Computed values

* rock salt CdS, +1% biaxial strain parallel to (111): DFT-r2SCAN lattice constant a 5.480 Å, density 5.832 g/cm³, mean distance to the nearest neighbour 2.740 Å, shortest distance from S to its first shell of neighbours 2.740 Å, longest distance from S to its first shell of neighbours 2.740 Å, strain normal to the (111) plane -0.881 % [experimental value: unstrained CdS (Fm-3m): a = 5.464 Å (powder); unstrained CdS (wurtzite, P63mc): density = 4.83 g/cm³]
* Bi2Se2IBr (Pm, monoclinic), under uniaxial strain of +1.6% in the [001] direction: HSE06+D3 lattice constant a 6.598 Å, lattice constant b 4.187 Å, lattice constant c 7.557 Å, density 6.227 g/cm³, mean distance to the nearest neighbour 2.896 Å, shortest distance from I to its first shell of neighbours 3.226 Å
* InGa5PSb5 (Pmm2, orthorhombic): DFT-r2SCAN lattice constant a 4.301 Å, lattice constant b 4.303 Å, lattice constant c 18.32 Å, density 5.403 g/cm³, mean distance to the nearest neighbour 2.615 Å
* ScAl3N4 (Amm2, orthorhombic), at 20 gigapascals: DFT-r2SCAN lattice constant a 3.078 Å, lattice constant b 6.212 Å, lattice constant c 8.743 Å, density 3.615 g/cm³, mean distance to the nearest neighbour 1.862 Å, shortest distance from Al to its first shell of neighbours 1.820 Å
* SbS2 (C2/m, monoclinic), +1% biaxial strain parallel to (001): r²SCAN+D3(BJ) lattice constant a 13.81 Å, lattice constant b 3.962 Å, lattice constant c 5.476 Å, density 4.367 g/cm³, mean distance to the nearest neighbour 2.318 Å, shortest distance from S to its first shell of neighbours 2.062 Å
* NbW4Mo (P-1, triclinic): DFT-r2SCAN lattice constant a 4.503 Å, lattice constant b 5.281 Å, lattice constant c 5.282 Å, density 15.84 g/cm³, mean distance to the nearest neighbour 2.748 Å, mean distance from Nb to its 8 nearest neighbours 2.765 Å
* MgSbO2F (P21/m): r²SCAN+rVV10 lattice constant a 4.684 Å, lattice constant b 3.888 Å, lattice constant c 7.191 Å, density 5.000 g/cm³, mean distance to the nearest neighbour 1.963 Å, β of the conventional cell 91.62 °
* Ga3AlPAs3 (Pmm2), +1.5% biaxial strain in the (001) plane: DFT-r2SCAN lattice constant a 4.033 Å, lattice constant b 8.069 Å, lattice constant c 5.535 Å, density 4.535 g/cm³, mean distance to the nearest neighbour 2.426 Å, shortest distance from Al to its first shell of neighbours 2.404 Å
* HfSSe (P3m1, trigonal), -0.8% biaxial strain parallel to (0001): r²SCAN+D3(BJ) lattice constant a 3.661 Å, lattice constant c 18.20 Å, density 6.830 g/cm³, mean distance to the nearest neighbour 2.590 Å, shortest distance from Se to its first shell of neighbours 2.648 Å, longest distance from Se to its first shell of neighbours 2.661 Å
* LaNiSb2 (P4/nmm, tetragonal): DFT-r2SCAN lattice constant a 4.422 Å, lattice constant c 10.08 Å, density 7.428 g/cm³, mean distance to the nearest neighbour 2.875 Å, shortest distance from La to its first shell of neighbours 3.295 Å, longest distance from La to its first shell of neighbours 3.690 Å
* WSCl4 (P-1, triclinic), at 0.5 gigapascals: r²SCAN+D3(BJ) lattice constant a 5.988 Å, lattice constant b 6.821 Å, lattice constant c 8.100 Å, density 3.973 g/cm³, mean distance to the nearest neighbour 2.227 Å, shortest distance from S to its first shell of neighbours 2.082 Å [experimental value: WSCl4 (P-1): a = 6.092 Å (single crystal, single-crystal X-ray diffraction, on the paper's own axes); WSCl4 (P-1) at ambient pressure: density = 3.76 g/cm³ (single crystal, X-ray density, X-ray diffraction)]
* LuNi3Cu2 (P6/mmm, hexagonal): DFT-r2SCAN lattice constant a 4.849 Å, lattice constant c 3.918 Å, density 9.951 g/cm³, mean distance to the nearest neighbour 2.473 Å, mean distance from Lu to its 18 nearest neighbours 3.011 Å
* Mg3Zn2Se5 (I-4m2, tetragonal), under uniaxial strain of +3% in the [110] direction: DFT-r2SCAN lattice constant a 4.152 Å, lattice constant c 29.00 Å, density 3.979 g/cm³, mean distance to the nearest neighbour 2.524 Å, shortest distance from Se to its first shell of neighbours 2.480 Å, longest distance from Se to its first shell of neighbours 2.569 Å
* GeSi5C2 (Pmm2, orthorhombic), under uniaxial strain of +1.2% in the [100] direction: DFT-r2SCAN lattice constant a 3.462 Å, lattice constant b 3.513 Å, lattice constant c 9.854 Å, density 3.284 g/cm³, mean distance to the nearest neighbour 2.102 Å, shortest distance from Si to its first shell of neighbours 1.977 Å
* CoSi (Pnma, orthorhombic), under uniaxial strain of +0.5% in the [010] direction: DFT-r2SCAN lattice constant a 5.243 Å, lattice constant b 2.907 Å, lattice constant c 5.972 Å, density 6.351 g/cm³, mean distance to the nearest neighbour 2.265 Å, shortest distance from Co to its first shell of neighbours 2.265 Å [experimental value: unstrained CoSi (cubic, P213): density = 6.65 g/cm³]
* AgGa3As2Se2 (P-4m2, tetragonal), +1.2% biaxial strain parallel to (110): DFT-HSE06 lattice constant a 4.006 Å, lattice constant c 12.14 Å, density 5.326 g/cm³, mean distance to the nearest neighbour 2.488 Å, shortest distance from Se to its first shell of neighbours 2.461 Å, longest distance from Se to its first shell of neighbours 2.680 Å
* LaCuAl2Ga (I4mm), -1.5% biaxial strain in the (001) plane: DFT-r2SCAN lattice constant a 4.177 Å, lattice constant c 10.89 Å, density 5.700 g/cm³, mean distance to the nearest neighbour 2.598 Å, shortest distance from Al to its first shell of neighbours 2.465 Å, longest distance from Al to its first shell of neighbours 2.953 Å
* CoPt2Ni2 (I4mm, tetragonal): DFT-PBEsol lattice constant a 2.651 Å, lattice constant c 17.68 Å, density 15.14 g/cm³, mean distance to the nearest neighbour 2.538 Å
* MgAg2SnTe4 (I-4, tetragonal): DFT-r2SCAN lattice constant a 6.494 Å, lattice constant c 12.76 Å, density 5.364 g/cm³, mean distance to the nearest neighbour 2.790 Å
* Ti2ZrNi4Sb4 (I-42m): DFT-HSE06 lattice constant a 5.929 Å, lattice constant c 11.70 Å, density 7.341 g/cm³, mean distance to the nearest neighbour 2.519 Å, shortest distance from Zr to its first shell of neighbours 2.553 Å, longest distance from Zr to its first shell of neighbours 2.553 Å
* NbVN2 (P-6, hexagonal): DFT-PBEsol lattice constant a 4.908 Å, lattice constant c 5.494 Å, density 7.471 g/cm³, mean distance to the nearest neighbour 2.109 Å
* BaSi6N8O (Imm2, orthorhombic), at 3 gigapascals: DFT-r2SCAN lattice constant a 8.065 Å, lattice constant b 9.679 Å, lattice constant c 4.812 Å, density 3.836 g/cm³, mean distance to the nearest neighbour 1.744 Å, shortest distance from Ba to its first shell of neighbours 2.801 Å [experimental value: BaSi6N8O (Imm2): a = 8.105, b = 9.678, c = 4.837 Å (single crystal, single-crystal X-ray diffraction, on the paper's own axes)]
* LaSc2NC2 (P-3m1, trigonal): DFT-PBEsol lattice constant a 3.359 Å, lattice constant c 8.619 Å, density 5.261 g/cm³, mean distance to the nearest neighbour 2.370 Å
* Sc2AlGaN4 (C2/m, monoclinic), -1.2% biaxial strain parallel to (001): DFT-r2SCAN lattice constant a 9.902 Å, lattice constant b 3.038 Å, lattice constant c 5.369 Å, density 5.059 g/cm³, mean distance to the nearest neighbour 2.112 Å, shortest distance from N to its first shell of neighbours 2.070 Å
* InGa3Al2P6 (Pmm2, orthorhombic): DFT-r2SCAN lattice constant a 3.909 Å, lattice constant b 11.74 Å, lattice constant c 5.534 Å, density 3.685 g/cm³, mean distance to the nearest neighbour 2.376 Å
* Ge2As2Te5 (P-3m1, trigonal): r²SCAN+rVV10 lattice constant a 4.113 Å, lattice constant c 16.86 Å, density 6.273 g/cm³, mean distance to the nearest neighbour 2.886 Å, shortest distance from As to its first shell of neighbours 2.828 Å, longest distance from As to its first shell of neighbours 3.016 Å [experimental value: a = 4.084, c = 17.01 Å (trigonal), density = 6.3 g/cm³ (trigonal, X-ray density)]
* SnGe2Si5 (I-42m, tetragonal): DFT-HSE06 lattice constant a 5.638 Å, lattice constant c 11.24 Å, density 3.758 g/cm³, mean distance to the nearest neighbour 2.398 Å
* GaB2P3 (P3m1, trigonal): DFT-r2SCAN lattice constant a 3.413 Å, lattice constant c 8.529 Å, density 3.556 g/cm³, mean distance to the nearest neighbour 2.024 Å
* Ca2RhCuGa (Imm2), at 2 GPa: DFT-r2SCAN lattice constant a 4.147 Å, lattice constant b 8.882 Å, lattice constant c 5.411 Å, density 5.272 g/cm³, mean distance to the nearest neighbour 2.695 Å, shortest distance from Ca to its first shell of neighbours 3.016 Å
* Hf2SSeTe2 (Pm): r²SCAN+D3(BJ) lattice constant a 6.460 Å, lattice constant b 3.832 Å, lattice constant c 6.628 Å, density 7.319 g/cm³, mean distance to the nearest neighbour 2.675 Å, β of the conventional cell 90.15 °
* NaCaP (P-62m): DFT-r2SCAN lattice constant a 7.394 Å, lattice constant c 4.305 Å, density 2.299 g/cm³, mean distance to the nearest neighbour 2.902 Å
* CdAlGaSe3Te (P1, triclinic), -1.5% biaxial strain parallel to (100): DFT-r2SCAN lattice constant a 5.959 Å, lattice constant b 5.890 Å, lattice constant c 6.746 Å, density 4.972 g/cm³, mean distance to the nearest neighbour 2.468 Å, shortest distance from Ga to its first shell of neighbours 2.416 Å